Simulation summary

According to r²SCAN, a ruthenium-for-cobalt substitution in half-Heusler BiCoHf in F-43m, No. 216 (site fraction 1/8) has an a of 6.180 angstrom, an average distance from the impurity site to the 8 nearest atoms of 2.722 angstrom and a relative change in volume per atom of 1.822 %.

At the r²SCAN level, CaLi in P4/mmm, No. 123 shows a density of states within about 0.4 eV of the Fermi energy of 0.825 states/eV per atom, an unscreened plasma energy averaged over polarisation directions of 5.742 eV, a basal-plane Drude plasma energy ħω_p of 5.740 eV, a c-axis Drude plasma frequency of 5.745 eV, a direction-averaged ρλ of 10.97 10⁻¹⁶ Ω m² and a basal-plane ρλ of 10.98 10⁻¹⁶ Ω m².

According to LDA, a (1 1 0) slab of InN3ScY in I4mm, No. 107 (4.7-Å-thick slab) (remark: doubtful: it includes the strain energy of another functional's geometry) has an E_surf of 1.18 J m-2.

In experiments on undoped CSi (β, sphalerite, F-43m), the band gap is 2.3 eV (298 K). At the GGA-PBEsol level, a germanium-for-carbon substitution in 3C-CSi in F-43m, No. 216 (site fraction 1/16) shows a calculated maximum gap around the Fermi energy of 0.296 eV and a calculated energy gap between occupied and unoccupied states of 0.296 eV.

At the r2SCAN+rVV10 level, a two-dimensional (2D) nanosheet of ReS3TeW in P21/m, No. 11 (2 ML) shows a density of states within about 0.2 eV of the Fermi energy of 0.416 states/eV per atom.

According to r2SCAN+D4, a two-dimensional (2D) nanosheet of ordered Bi2S1.5Te1.5 in C2/m, No. 12 (2 ML) has an E_vac − E_VBM of 5.24 eV.

According to rev-vdW-DF2, V substituting for Mo in TiMoTe4 in P-6m2 (1 in 4) has a substitutional energy of 0.01 eV.

At the PBE+D3(BJ) level, an indium-for-tin substitution in a sheet of OSn (5.56% In doping) shows a work function of 4.53 eV.

According to LDA, the neutral germanium vacancy (6-fold site) in Ge2N4Sn in Imma, No. 74 (periodic cell with 28 atoms) has a total magnetization of the cell of 0.000 Bohr magnetons and a largest single-site spin moment (m_max) of 0.000 Bohr magnetons.

At the PBE+D3(BJ) level, a sheet of Sn3ZnO4 in Pmm2 (2 layers) (remark: doubtful) shows a CBM depth below vacuum of 2.75 eV.

According to GGA-PBE, Al3PAs2 in I-4m2 has an ε(0) of 11.2.

According to GFN1-xTB (tight binding), a phosphorus-for-selenium substitution (site 3 of 4) in MoNbSe8W2 in P-6m2, No. 187 (site fraction 1/24) has a density of states within about 0.4 eV of the Fermi energy of 0.393 states/eV per atom.

At the r²SCAN level, a (11-20) slab of CdI2-type NiTe2 (9.7-Å-thick slab) shows a density of states within about 0.2 eV of the Fermi energy of 0.501 states/eV per atom.

According to WC, CN2Ta3 in Amm2, No. 38 has a density of states within about 0.2 eV of the Fermi energy of 0.219 states/eV per atom.

According to revPBE+D3(BJ), Cd substituting for In (site 2 of 2) in In3AlSb3As in Pmmm (5.56% Cd) has a density of states within about 0.4 eV of the Fermi energy of 0.463 states/eV per atom.

At the LDA level, a (1 0 0) slab of MoTi in Cmmm, No. 65 (7.9-Å-thick slab) shows a work function of 3.89 eV.

At the GGA-PBE level, a neutral carbon interstitial defect in Ir2O8RuW in Cmmm, No. 65 (periodic cell with 24 atoms) shows a largest displacement magnitude among host-lattice atoms of 0.870 angstrom.

According to r²SCAN, a (1 1 0) slab of N3Ti2Zr in I4/mmm, No. 139 (8.7-Å-thick slab) has a calculated band gap of 0.00 eV.

At the GGA-PBEsol level, a (11-20) slab of In3NiPd in P3m1, No. 156 (4.4-Å-thick slab) shows a work function of 4.40 eV.

According to GGA-PBE, N substituting for O (next to 2 Zr) in Pb2ZrTiO6 in Pm (1 in 18) has a substitutional energy of 5.11 eV.

According to GGA-PBE, a (0 1 0) slab of Cl4MnNa2 in Pbam, No. 55 (18.1-Å-thick slab) has an E_vac − E_VBM of 5.50 eV.

As measured, Bi2S3 (Pnma) has a band gap of 1.3 eV (298 K). According to PBE+D3(BJ), Bi2S3 in R-3m, No. 166 has a calculated band gap of 0.52 eV.

According to HSE06@PBE, a (0 1 0) slab of BaCClNS in P21/m, No. 11 (4.6-Å-thick slab) has an E_vac − E_VBM of 7.19 eV.

In experiments on bulk W0.5Mo0.5S2 (alloy, P63/mmc), the smallest direct gap is 1.92 eV (80 K, reflectance). According to HSE06@PBE, a two-dimensional (2D) nanosheet of ordered W0.5Mo0.5S2 in Pmma, No. 51 (number of layers: 1) has a calculated minimum vertical band gap of 2.352 eV.

According to GGA-PBE, a (11-20) slab of Cd2SeTe3Zn2 in R3m, No. 160 (6.7-Å-thick slab) has a CBM depth below vacuum of 3.84 eV.

At the AM05 level, the (100) surface of ZrCuSi2 in P4/nmm (5.5 Å film) shows a density of states within about 0.2 eV of the Fermi energy of 0.557 states/eV per atom.

Experiment gives AlLaO3 (R-3c) a = 3.792 Å (pseudocubic perovskite, single crystal, pseudocubic cell) and a density of 6.532 g/cm³ (perovskite, from unit-cell volume). At the r²SCAN level, rhombohedral perovskite AlLaO3 shows an a of 5.368 angstrom, a c-axis length of 13.11 angstrom, a mass density of 6.513 g/cm³, a mean nearest-neighbor separation of 2.027 angstrom and a minimum nearest-neighbour distance of 1.903 angstrom.

According to GGA-PBE, the (001) surface of CrB-type NbB in Cmcm (6.3 Å film) (remark: doubtful: it includes the strain energy of another functional's geometry) has an E_surf of 3.20 J m-2.

Measurements on BiNa (P4/mmm) find a = 3.46, c = 4.8 Å (L1_0) and a density of 6.65 g/cm³ (X-ray). At the GGA-PBE level, CuAu-type BiNa shows an a of 3.444 angstrom, a c-axis length of 4.913 angstrom, a mass density of 6.608 g/cm³, a mean nearest-neighbor separation of 3.444 angstrom and a minimum nearest-neighbour distance of 3.444 angstrom.

Experimentally, Sb2Se3 (Pnma) has a formation enthalpy of -127.6 kJ/mol (orthorhombic, 298 K). According to r2SCAN+D4, Sb2Se3 in Pnma, No. 62 (remark: doubtful: it includes the strain energy of another functional's geometry) has an E_f of -0.28 eV atom⁻¹.

Experimentally, SnS (Pnma) has a band gap of 1.1 eV. At the GGA-PBEsol level, SnS in Pnma shows a calculated band gap of 0.60 eV.

According to HSE03, a neutral Si-on-Sn antisite (site 1 of 4) in Sn2SiGe3 in P3m1 (36-atom cell) (remark: doubtful: the step to a band edge, which was taken from another method's bands, may not hold here) has a calculated energy gap between occupied and unoccupied states of 0.000 eV.